Computed values

Compound  Space group  Case  Method  Remark  Average volume per atom [Å³ per atom]  measured
C8H8N2Se2  C2/c  at 3 GPa  rVV10  -  9.9  -
Hg₄BeSe₂Te₃  R3m, #160  -  DFT (PBEsol)  -  29.9  -
MnCo₂B₄  Immm, #71  -  r2SCAN+rVV10  -  7.5  -
Si₃Ge₇  I4̄m2, #119  uniaxial strain ∥ [100]: +2.4%  r2SCAN meta-GGA  -  22.3  -
silicon(IV) selenide (SiSe₂)  Ibam, #72  uniaxial strain ∥ [100]: +0.75%  r2SCAN+D3(BJ)  doubtful: it relaxed to a cell whose proportions differ from the given one's by over 8%  28.0  unstrained SiSe2 (Ibam): volume = 28.25 Å³/atom (diffraction)
MoCoNi₂Si₅  Imm2, #44  -  GFN1-xTB (tight binding)  -  15.5  -
TaRh₂Al₅  I4/mmm, #139  at a pressure of 6 GPa  PET-OMAD-S (machine-learned potential)  -  14.0  -
TiRuNi3Al3  Amm2  -  MACE-MPA-0 (machine-learned potential)  -  12.9  -